First-principles data

According to DFT-HSE06, In$_{4}$Al$_{2}$S$_{9}$ (#4) has a calculated minimum direct band gap of 2.83 eV.

According to DFT-r2SCAN, NaAlS2 (R-3m) has a cell volume per atom of 17.9 Å³/atom.

According to r2SCAN+rVV10, CuBe$_{2}$InTe$_{4}$ (#82) has a shear modulus of elasticity of 30 GPa and a Young's modulus of elasticity of 77 GPa.

At the DFT-r2SCAN level, BaPt$_{8}$HgSi$_{8}$ (#83) shows a formation energy per atom of -0.73 eV/atom.

According to DFT-HSE06, ordered Mg$_{0.5}$Zn$_{0.5}$O (#33) has a calculated minimum direct band gap of 3.89 eV. Experimentally, Mg0.5Zn0.5O (alloy, P63mc) has a band gap of 4.5 eV (film).

At the DFT-HSE06 level, Li2CuPO4 (P3221) shows a calculated minimum direct band gap of 4.47 eV, a crystal density of 3.28 g/cm3 and an E$_{compound}$ − E$_{competing}$ phases of 66 meV per atom.

At the DFT-HSE06 level, Zn4TiGe2SiN8 (P21) shows a calculated band gap of 3.98 eV.

According to DFT-r2SCAN, LiAg$_{2}$GaAl$_{2}$O$_{6}$ (#166) has a shear modulus of elasticity of 61 GPa and a Young's modulus of elasticity of 161 GPa.

According to DFT-r2SCAN, Ta4Ga2C3 (P63/mmc) has a shear modulus of elasticity of 133 GPa and a Young's modulus of elasticity of 332 GPa.

At the DFT-r2SCAN level, K$_{2}$CdSiO$_{4}$ (#82) shows a crystal density of 3.73 g/cm3 and a cohesive energy (E$_{coh}$) of 4.55 eV/atom.

At the DFT-r2SCAN level, the (1 3 1) face of LiNi$_{5}$O$_{6}$ (#12) shows a surface energy σ of 0.98 J/m².

At the DFT-r2SCAN level, the (10-11) surface of Zr3N2F6 (P-62m) (remark: perhaps lowered by a distortion) shows a surface energy σ of 0.97 J/m².

According to DFT-HSE06, Cd$_{6}$SnO$_{8}$ (#225) has a cell volume per atom of 13.7 Å³/atom.

At the DFT-r2SCAN level, Th$_{2}$FeIr$_{5}$B$_{2}$ (#127) (remark: the magnetic order is undecided) shows a maximum local magnetic moment of 3.41 Bohr magnetons, a saturation magnetization of 0.00 T, an unsigned degree of spin polarisation at E$_{F}$ of 0.00 % and an energy of the lowest non-ferromagnetic order relative to the ferromagnetic state of -3 meV per magnetic atom.

At the DFT-r2SCAN level, pentavanadium octasulfide (V$_{5}$S$_{8}$) (#194) (remark: the magnetic order is undecided) shows a maximum local magnetic moment of 1.74 Bohr magnetons, a saturation magnetization of 0.15 T, an unsigned degree of spin polarisation at E$_{F}$ of 7 % and an energy of the lowest non-ferromagnetic order relative to the ferromagnetic state of 3 meV per magnetic atom. When V5S8 (C2/m) is measured, the ordered moment is 1.5 μB (for V, neutron diffraction).

According to DFT-r2SCAN, MnIn$_{2}$Ga$_{8}$HfF$_{36}$ (#5) has a crystal density of 4.67 g/cm3, an E$_{compound}$ − E$_{competing}$ phases of 37 meV per atom and a cohesive energy (E$_{coh}$) of 4.41 eV/atom.

At the DFT-r2SCAN level, CuTi$_{8}$N$_{4}$S$_{8}$ (#166) shows an incompressibility of 97 GPa.

According to a hydrogen-like model (on r2SCAN's band mass), La$_{\mathrm{Ca}}$ in Ca$_{5}$Mg$_{4}$N$_{6}$ (#14) (remark: a hydrogen-like estimate) has a deepest defect energy level above the VBM or below the CBM, whichever is closer (DFT-HSE06) of 0.01 eV and an E$_{C}$ − E$_{D}$ for La (HSE06) of 0.01 eV.

According to DFT-r2SCAN, Ce$_{2}$MgZr$_{5}$N$_{10}$ (#8) has a magnetic moment of 0.00 μB per atom.

According to r2SCAN+rVV10, Ba$_{2}$TaAs$_{3}$ (#15) has a formation energy per atom of -1.09 eV/atom.

At the DFT-r2SCAN level, Li$_{3}$Hf$_{9}$N$_{11}$ (#10) (remark: metallic, and in good metals electrons carry most of the heat) shows a mean sound velocity (Debye average) of 4.16 km s⁻¹, a maximum sound velocity over all directions of 6.49 km s⁻¹, a min. single-crystal sound speed (all directions) of 3.62 km s⁻¹, an acoustic impedance Z (polycrystal) of 71.1 MRayl and a Cahill's glass limit of the phonon thermal conductivity at 300 K of 1.27 W m-1 K-1.

At the DFT-r2SCAN level, Y$_{5}$Pd$_{2}$Au (#130) shows a crystal density of 7.06 g/cm3, an E$_{compound}$ − E$_{competing}$ phases of 27 meV per atom, a cohesive energy (E$_{coh}$) of 4.73 eV/atom and a Fermi-level density of states of 0.79 per eV per atom.

According to DFT-r2SCAN, CuMg$_{16}$Hg$_{16}$S$_{32}$ (#3) (non-spin-polarized) has a crystal density of 4.94 g/cm3, a cohesive energy (E$_{coh}$) of 2.93 eV/atom and a Fermi-level density of states of 0.046 per eV per atom.

According to DFT-r2SCAN, CsGdOs$_{4}$Si$_{2}$As$_{2}$ (#123) has a crystal density of 10.02 g/cm3, an E$_{compound}$ − E$_{competing}$ phases of 127 meV per atom, a cohesive energy (E$_{coh}$) of 5.72 eV/atom and a Fermi-level density of states of 0.29 per eV per atom.

At the DFT-HSE06 level, K$_{7}$Ga$_{9}$S$_{16}$ (#1) shows a calculated band gap of 3.37 eV.

At the the study of doping limits (r2SCAN, against HSE06's band edges) level, ThSn$_{2}$O$_{6}$ (#12) shows a p-type Fermi-level pinning energy above the valence-band maximum of 1.38 eV and an n-type doping limit below the CBM of -0.13 eV.

According to DFT-r2SCAN, the (1 0 0) face of TlAg$_{2}$Zn$_{2}$(AsO$_{4}$)$_{3}$ (#142) (remark: may be polar) has a surface energy σ of 0.80 J/m².

At the DFT-r2SCAN level, trimanganese silicide (Mn$_{3}$Si) (#86) shows a magnetic moment of 0.00 μB per atom.

At the r2SCAN+rVV10 level, Bi$_{4}$Cu$_{8}$O$_{4}$S$_{7}$ (#119) shows a crystal density of 7.44 g/cm3, an E$_{compound}$ − E$_{competing}$ phases of 10 meV per atom, a cohesive energy (E$_{coh}$) of 3.95 eV/atom and a Fermi-level density of states of 0.27 per eV per atom.

At the DFT-r2SCAN level, Tl3W2O8 (R-3m) shows a cell volume per atom of 17.6 Å³/atom.

According to DFT-r2SCAN, Ti$_{4}$Bi$_{3}$O$_{2}$ (#123) has a formation energy per atom of -1.26 eV/atom.

At the DFT-r2SCAN level, Mn4SnGe (P4/nmm) shows a cell volume per atom of 15.6 Å³/atom.